First-principles data

crystal & symmetry & functional & remark & result & experiment \\
\hline
LaNiBi & F-43m & HSE06 & - & theoretical E$_{g}$^dir 1.38 eV & - \\
AlSiS & R$\bar{3}$m, #166 & HSE06 & - & theoretical E$_{g}$^dir 2.17 eV & - \\
NiGe2SiO7 & P21 & r²SCAN+U & - & theoretical E$_{g}$^dir 3.79 eV & - \\
WMoTe$_{4}$ & P$\bar{6}$m2, #187 & HSE06 & - & theoretical E$_{g}$^dir 1.33 eV; mass per unit volume 8.07 g cm⁻³; decomposition energy ΔE$_{d}$ (compound minus competing phases) 16 meV/atom & - \\
Be$_{2}$SeS & I$\bar{4}$2d, #122 & HSE06 & - & theoretical E$_{g}$^dir 3.67 eV; mass per unit volume 3.43 g cm⁻³; decomposition energy ΔE$_{d}$ (compound minus competing phases) 10 meV/atom & - \\
half-Heusler HfPtGe & - & r2SCAN & - & theoretical E$_{g}$^dir 1.57 eV & - \\
Na$_{4}$SrSb$_{2}$ & R$\bar{3}$m, #166 & HSE06+D3 & - & theoretical E$_{g}$^dir 1.57 eV; mass per unit volume 3.66 g cm⁻³ & - \\
Li$_{2}$Zr$_{3}$Pt$_{2}$AuIn$_{3}$ & I$\bar{4}$m2, #119 & HSEsol & - & theoretical E$_{g}$^dir 1.16 eV; theoretical E$_{g}$ (with SOC) 1.07 eV; mass per unit volume 10.15 g cm⁻³; decomposition energy ΔE$_{d}$ (compound minus competing phases) 11 meV/atom & - \\
Sr$_{4}$Au$_{2}$BiAs & P4/mmm, #123 & HSE06 & - & theoretical E$_{g}$^dir 0.46 eV & - \\
GaSe & P-3m1 & HSE06 & - & theoretical E$_{g}$^dir 1.50 eV; theoretical E$_{g}$ (with SOC) 1.48 eV & GaSe (2H epsilon layered hexagonal, P-6m2): smallest direct gap 2.02 eV (300 K, optical absorption); GaSe (phase not stated): band gap 2.01 eV \\
K$_{3}$AlO$_{3}$ & C2/m, #12 & HSE06 & - & theoretical E$_{g}$^dir 4.62 eV & - \\
PbMg2O4 & Pbam & HSE06 & - & theoretical E$_{g}$^dir 2.96 eV & - \\
RbErO$_{2}$ & R$\bar{3}$m, #166 & r²SCAN0 & 4f levels left out & theoretical E$_{g}$^dir 6.41 eV & - \\
ZnMoN2 & R3m & rev-vdW-DF2 & - & theoretical E$_{g}$^dir 1.67 eV & - \\
carborundum & Pbam, #55 & HSEsol & - & theoretical E$_{g}$^dir 3.70 eV; mass per unit volume 3.21 g cm⁻³; decomposition energy ΔE$_{d}$ (compound minus competing phases) 60 meV/atom & SiC (3C, F-43m): smallest direct gap 6.0 eV (298 K); SiC (moissanite (hexagonal), P63mc): density 3.2 g/cm³ \\
IrBeB3 & Pmn21 & HSE06 & - & theoretical E$_{g}$^dir 2.34 eV; theoretical E$_{g}$ (with SOC) 1.94 eV; mass per unit volume 9.50 g cm⁻³; decomposition energy ΔE$_{d}$ (compound minus competing phases) 110 meV/atom & - \\
BaBi3O4TeI & Pmn21 & r2SCAN & - & theoretical E$_{g}$^dir 1.58 eV & - \\
CuCoVO4(OH) & P212121 & HSE06 & - & theoretical E$_{g}$^dir 2.78 eV & - \\
Al$_{4}$As$_{2}$S$_{3}$ & Cc, #9 & HSE06 & - & theoretical E$_{g}$^dir 2.83 eV & - \\
LiIn4P3TeS & Imm2 & HSE06 & - & theoretical E$_{g}$^dir 1.17 eV & - \\
mercury dichloride & P4$_{2}$/mnm, #136 & HSE06 & - & theoretical E$_{g}$^dir 4.03 eV & HgCl2 (Pnma): band gap 4.4 eV \\
MgCd$_{2}$As$_{2}$ & I4$_{1}$/acd, #142 & HSE06 & - & theoretical E$_{g}$^dir 0.76 eV & - \\
LiLa$_{2}$VO$_{6}$ & P$\bar{1}$, #2 & HSE06 & - & theoretical E$_{g}$^dir 4.48 eV & - \\
Ba$_{6}$Sn$_{2}$NI & P2$_{1}$/c, #14 & HSEsol & - & theoretical E$_{g}$^dir 0.89 eV; mass per unit volume 5.03 g cm⁻³; decomposition energy ΔE$_{d}$ (compound minus competing phases) 49 meV/atom & - \\
Ba2LaAs2Br & P-3m1 & HSE06 & - & theoretical E$_{g}$^dir 1.37 eV; mass per unit volume 5.04 g cm⁻³; decomposition energy ΔE$_{d}$ (compound minus competing phases) 28 meV/atom & - \\
Rb$_{10}$Cu$_{2}$Cd$_{3}$Sn$_{3}$Sb$_{2}$ & Cmcm, #63 & HSE06 & - & theoretical E$_{g}$^dir 0.69 eV; theoretical E$_{g}$ (with SOC) 0.69 eV & - \\
Ag$_{2}$Zn$_{2}$ThSiO$_{4}$(AsO$_{4}$)$_{2}$ & C2/c, #15 & HSE06 & - & theoretical E$_{g}$^dir 3.28 eV & - \\
HgGeS & Cmc2$_{1}$, #36 & HSE06 & - & theoretical E$_{g}$^dir 0.84 eV & - \\
Ba$_{2}$La$_{4}$CuPtO$_{10}$ & Cmmm, #65 & r²SCAN+U & - & theoretical E$_{g}$^dir 1.74 eV & - \\
TmWB$_{4}$ & Pbam, #55 & HSE06 & 4f levels left out & theoretical E$_{g}$^dir 0.57 eV & - \\
BiScO3 & R3c & HSEsol & - & theoretical E$_{g}$^dir 4.36 eV; mass per unit volume 7.47 g cm⁻³; decomposition energy ΔE$_{d}$ (compound minus competing phases) 30 meV/atom & - \\
tungsten disulphide & P6$_{3}$/mmc, #194 & HSE06+D3 & - & theoretical E$_{g}$^dir 2.40 eV; mass per unit volume 8.19 g cm⁻³; decomposition energy ΔE$_{d}$ (compound minus competing phases) -911 meV/atom & smallest direct gap 1.97 eV (roughly, as the A exciton's energy, at an unstated temperature, by spectroscopic ellipsometry, on exfoliated multilayer flakes), density 7.6 g/cm³ \\